DFT results

rhombohedral NiCo3Pt [R3m], -0.75% uniaxial deformation along [010] by HSEsol → density of states within about 0.2 eV of the Fermi level 0.368 states/eV per atom, spin polarisation near the Fermi level -33.24 %, largest spin moment on one atom 2.253 μB, energy relative to the unstrained cell -30.02 meV/atom, uniaxial stress, positive in tension -1.561 GPa
hexagonal Ge2Bi2Te5 [P-3m1], -2.4% biaxial strain in the (0001) plane, other dimensions held by r2SCAN+rVV10 → hole mass (harmonic mean over directions) 0.075 m_e, energy relative to the unstrained cell 12.43 meV/atom, mean in-plane stress, positive in tension -2.717 GPa
cubic CuUBa2O6 [Fm-3m] by r²SCAN → volume 14.7 Å³ per atom
monoclinic C4H12AgN2O6 [C2/c] by rVV10 → lowest optical phonon at the zone centre (negative if imaginary) 49.83 cm⁻¹
cubic AlNiCoTa [F-43m] by PET-OMat-S (machine-learned potential) (remark: without LO-TO splitting) → highest zone-center phonon 297 cm⁻¹
Pb3Sb2O8 [C2/m], +1.5% biaxial strain in the (001) plane by r2SCAN+rVV10 → volume 16.2 Å³ per atom
trigonal Pt5S3Se6Te [P3m1] by N12 (remark: doubtful: it includes the strain energy of another functional's geometry) → formation energy -0.27 eV per atom
hexagonal TlY2RbSe4 [P-6m2], -1% equibiaxial strain in (11-20) by PBEsol → hole mass (harmonic mean over directions) 0.573 m_e, energy relative to the unstrained cell 1.512 meV/atom, mean in-plane stress, positive in tension -0.815 GPa
monoclinic Y5S6 [C2/m] by r²SCAN → density of states within about 0.4 eV of the Fermi level 0.351 states/eV per atom
La4Au3Ag [Pmm2] by SevenNet-0 (machine-learned potential) → bulk modulus 57 GPa
tetragonal MnVZr2Ge2 [P-4m2] by r²SCAN (remark: doubtful) → elastic constant C13 66.35 GPa, elastic constant C33 258.7 GPa, elastic constant C44 82.35 GPa, largest spin moment on one atom 3.357 μB, orbital moment of the most magnetic element 0.009 μB, Poisson's ratio (Hill average) 0.250
Cu3Au-type Cu3Pd, -1% uniaxial deformation along [111] by vdW-DF2 → calculated band gap 0.00 eV; vs experiment: unstrained Cu3Pd (Fm-3m): band gap 0 eV (a metal, no gap)
rhombohedral HfPbLa2O6 [R3] by PBEsol → electron effective mass 2.00 electron masses
orthorhombic Pd2Co3Fe3 [Fmmm] by SevenNet-l3i5 (machine-learned potential) → shear modulus (Hill average) 71.10 GPa, Young's modulus (Hill average) 187.0 GPa, Poisson's ratio (Hill average) 0.315, longitudinal speed of sound in a polycrystal 5.316 km/s, transverse speed of sound in a polycrystal 2.763 km/s, elastic Debye temperature 397.5 K
orthorhombic PtNb [Pmma], sheared by +1.2% between the [010] and [001] axes by r²SCAN → density of states within about 0.2 eV of the Fermi level 0.826 states/eV per atom, mean Fermi velocity 4.198 10⁵ m/s, energy relative to the unstrained cell 0.515 meV/atom, shear stress 0.836 GPa
HfAlN [P4/nmm] by PET-OMat-S (machine-learned potential) → shear modulus (Hill average) 87.78 GPa, Young's modulus (Hill average) 224.6 GPa, elastic constant C11 269.6 GPa, elastic constant C12 155.8 GPa, elastic constant C13 111.8 GPa, elastic constant C33 240.0 GPa
monoclinic AlLaSe2 [Cm], external pressure of 1.5 GPa by MS2 → onset of strong absorption (10 per μm) 1.431 eV, reflectance at 589 nm 43.72 %, refractive index at 589 nm 4.083, extinction coefficient at 589 nm 1.784, refractive index at 193 nm 1.916, extinction coefficient at 193 nm 2.270
orthorhombic CaB2O4 [Cccm] by r²SCAN → electron effective mass 1.17 electron masses
Be2CuScTe4 [Aem2] by DSH → calculated band gap 2.13 eV
rock-salt SnSe by LDA → shear modulus (Hill average) 31.81 GPa, Young's modulus (Hill average) 80.85 GPa, Poisson's ratio (Hill average) 0.271, longitudinal speed of sound in a polycrystal 4.032 km/s, transverse speed of sound in a polycrystal 2.261 km/s, elastic Debye temperature 251.7 K; vs experiment: SnSe (Pnma): Poisson's ratio 0.37 (ultrasonic pulse echo), transverse speed of sound 1250 m/s (ultrasonic pulse echo); SnSe (orthorhombic distorted rock salt, Pnma): Debye temperature 188 K (300 K); SnSe (α, Pnma): shear modulus 16 GPa, Young's modulus 39 GPa, longitudinal speed of sound 2717 m/s
tetragonal ZnNiZrSi2 [I-4m2] by LDA → density of states within about 0.2 eV of the Fermi level 0.253 states/eV per atom
orthorhombic SnEu2SeTe2 [Immm] by N12 → magnetic moment 2.33 μB per atom
FeCo4In5 [P4/mmm] by MACE-MPA-0 (machine-learned potential) → formation energy 0.16 eV per atom
rhombohedral NiO [R3m] by MVS → magnetic moment 1.00 μB per atom
tetragonal ReLaRb2N4 [I-4] by PBEsol (remark: doubtful) → hole mass (harmonic mean over directions) 2.528 m_e
rhombohedral SnPd2Lu2Li2Si [R3m], fixed Li2Lu2Pd2SiGe cell by r²SCAN → elastic constant C13 68.27 GPa, elastic constant C33 250.6 GPa, elastic constant C44 50.14 GPa, Poisson's ratio (Hill average) 0.295, longitudinal speed of sound in a polycrystal 4.728 km/s, transverse speed of sound in a polycrystal 2.548 km/s
tetragonal V4W [I4/m], fixed WCr4 cell by r²SCAN → density of states within about 0.2 eV of the Fermi level 1.148 states/eV per atom
rhombohedral ULa6O12 [R-3], +1.5% equibiaxial strain in (0001) by r²SCAN → volume 17.0 Å³ per atom; vs experiment: unstrained ULa6O12 (R-3): volume 16.62 Å³/atom (diffraction)
tetragonal AuMn3N [P-4m2] by MGGAC (remark: doubtful: the average over energy may be far from the value at the Fermi level itself, and can even change the other way) → density of states within about 0.4 eV of the Fermi level 0.489 states/eV per atom
rhombohedral LiK2Rb3P2 [R-3m] by PBEsol (remark: doubtful) → mean electronic relative permittivity 6.265, long-wavelength refractive index (mean over directions) 2.503
hexagonal Na2Cs4SbP [P-6m2] by PBEsol (remark: without LO-TO splitting) → highest zone-center phonon 158 cm⁻¹
trigonal Sr3Ga3Ge2TaO14 [P321], +3% biaxial (0001) strain at constant perpendicular cell length by r2SCAN+D3(BJ) → electron effective mass 0.42 electron masses